Simulation summary

rVV10 gives a 2D form of Mo2SSeTe2 in Cm, no. 8 (number of layers: 4) (remark: doubtful) a CBM effective mass of 0.74 m0.
r2SCAN gives the (010) Sr5N2S2 surface in C2/m, no. 12 (9.7 Å thick) a conduction band minimum below the vacuum level of 2.04 eV.
r2SCAN gives WMo2Cr in F-43m a theoretical energy band gap of 0.00 eV.
MACE-MPA-0+D3(BJ) (machine-learned potential) predicts that the point defect P_Te (site 3 of 6) in magnesium mercury telluride (MgHg2Te3) in P3m1, no. 156 (1 out of 18) has a substitution energy of 0.86 eV.
HSE06+D3 gives a 2D form of As2OS2 in P1, no. 1 (number of layers: 2) a CBM effective mass of 1.35 m0.
HSE06 gives a neutral F interstitial in CoPbO6At in P312 (27-atom cell, from the pure elements) (remark: doubtful: it includes the strain energy of another functional's geometry) an E_f of 0.90 eV.
WC predicts that the (001) face of potassium tungsten sulfide (K3WS4) in I-43m, no. 217 (19.0 Å thick) (remark: doubtful) has a density of states N(E) averaged over approximately E_F ± 0.2 eV of 0.694 states/eV per atom.
vdW-DF predicts that the (001) face of scandium indium oxide (Sc4In2O) in I4/mmm, no. 139 (15.1 Å thick) (remark: doubtful: it includes the strain energy of another functional's geometry) has a surface formation energy of 0.79 J m⁻².
r2SCAN+rVV10 gives the (11-20) TlMnSbI6 surface in P312, no. 149 (11.3 Å thick) (remark: doubtful: it includes the strain energy of another functional's geometry) a surface formation energy of 0.21 J m⁻².
PET-OMat-S (machine-learned potential) gives the (100) ordered Sn0.5Ge0.25Si0.25 surface in Ama2, no. 40 (8.5 Å slab, dangling bonds saturated with H) an E_surf with the bulk solid and H2 molecules as reference states of 0.134 J m⁻².
BEEF-vdW gives the Pd-Au-In compound PdAu5In2 in Pbam, no. 55 a density of states N(E) averaged over approximately E_F ± 0.4 eV of 0.351 states/eV per atom.
r2SCAN+rVV10 gives the (101) face of Hf-Ru-Co compound Hf5Ru4Co in P4/mmm, no. 123 (6.3 Å thick) a WF of 3.74 eV.
PBEsol gives TiNiPdSiGe in Imm2, no. 44 a V/N of 14.3 Å^3/atom.
HSE06 predicts that P substituting for N in Hf2N2Se in P63/mmc (1 in 16) has a cell parameter a of 3.663 Å, a lattice constant c of 13.20 Å, an average nearest-neighbor distance at the 4-coordinate dopant site of 2.392 Å and a volumetric strain based on volume per atom of 2.947 %.
r2SCAN predicts that Au substituting for Pt (site 2 of 3) in Pt3Al in P4/mbm (1 in 24) has a density of states N(E) averaged over approximately E_F ± 0.4 eV of 0.476 states/eV per atom.
PBEsol gives LiAuH2 in R-3m a V/N of 10.1 Å^3/atom.
HSE06 predicts that Cd2HgTe3 in Imm2 has a theoretical energy band gap of 0.94 eV.
r2SCAN gives Hg2Zn3S4Se in Cm a formation energy of -0.66 eV/atom.
r2SCAN gives Co3AsO8 in R-3m a density of states N(E) averaged over approximately E_F ± 0.4 eV of 0.472 states/eV per atom, a spin polarisation in the vicinity of the Fermi level of -75.37 % and a largest on-site spin moment of 0.477 Bohr magnetons.
HSE06 predicts that the Y-Ag-Al-Ga compound Y6Ag4AlGa in I4/mmm, no. 139 (remark: doubtful: it includes the strain energy of another functional's geometry) has a ΔH_mix relative to Y3Ag2Al (P4/mmm) and Y3Ag2Ga (P4/mmm) of 2.480 meV atom⁻¹.
HSE03 gives a slab cut parallel to the (100) plane of Pt-Ag compound Pt5Ag6 (approx. thickness: 9 Å, orientation: {211} (parent cubic basis), substitution: Au for outermost Pt) a density of states N(E) averaged over approximately E_F ± 0.2 eV of 0.313 states/eV per atom.
r2SCAN gives the (100) face of ytterbium ruthenium silicide (YbRu2Si2) in I4/mmm, no. 139 (6.2 Å thick) (remark: doubtful) a density of states N(E) averaged over approximately E_F ± 0.2 eV of 1.963 states/eV per atom.
LDA gives the (110) surface of Ti4FePd3 in P4/mmm (4.0 Å film) a total magnetic moment per atom of 0.22 μ_B/atom.
optPBE-vdW gives the (010) surface of La3In2Ga2 in C2/m (10.4 Å film) (remark: doubtful: it includes the strain energy of another functional's geometry) a surface formation energy of 0.98 J m⁻².
v2-sregTM gives the Zr-Fe-Pd compound Zr2FePd in P4/mmm, no. 123 a total magnetic moment per atom of 0.21 μ_B/atom.
r2SCAN+D3(BJ) gives the (001) alpha-cristobalite GeO2 surface (10.8 Å thick) a conduction band minimum below the vacuum level of 5.59 eV.
TPSSh gives the point defect V_As (q = 0) (site 3 of 4) in indium aluminum arsenide (InAl5As6) in R3, no. 146 (24-atom host supercell) (remark: doubtful) a theoretical maximum bandgap in the neighbourhood of the Fermi energy of 0.671 eV and a net spin magnetic moment per cell of 1 Bohr magnetons.
MS-PBEl predicts that the (110) face of cobalt telluride (CoTe2) in C2/m, no. 12 (10.0 Å thick) has a theoretical energy band gap of 0.00 eV. When bulk CoTe2 (Pnnm) is measured, the band gap is 0 eV (a metal, no gap).
OFR2 predicts that the Ba-Ag-Ga-Al compound Ba2Ag3GaAl4 in P-4m2, no. 115 has a density of states N(E) averaged over approximately E_F ± 0.4 eV of 0.555 states/eV per atom.
PBEsol gives a slab cut parallel to the (11-20) plane of Ba-Pd-Zn compound Ba6Pd2Zn (~8 Å thick, indexed on the ordered crystal's axes, outermost Ba replaced by Sr) an average nearest-neighbour interatomic distance of 2.992 Å, a thickness d from the bottommost to the topmost atom of 5.837 Å and a substituent–host nearest-neighbor distance in the film of 2.912 Å.
PBEsol predicts that the Co-Pt-Ni compound Co2PtNi6 in C2/m, no. 12 has a cell parameter a of 7.909 Å, a b-axis lattice constant of 3.512 Å, a lattice constant c of 7.506 Å, a D_calc of 11.18 g/cc, an average nearest-neighbour interatomic distance of 2.437 Å and a conventional unit cell angle β of 108.6 degrees.
r2SCAN predicts that a neutral Ar interstitial in YRhAu2 in P4/mmm (32-atom cell) has a density of states N(E) averaged over approximately E_F ± 0.4 eV of 0.363 states/eV per atom.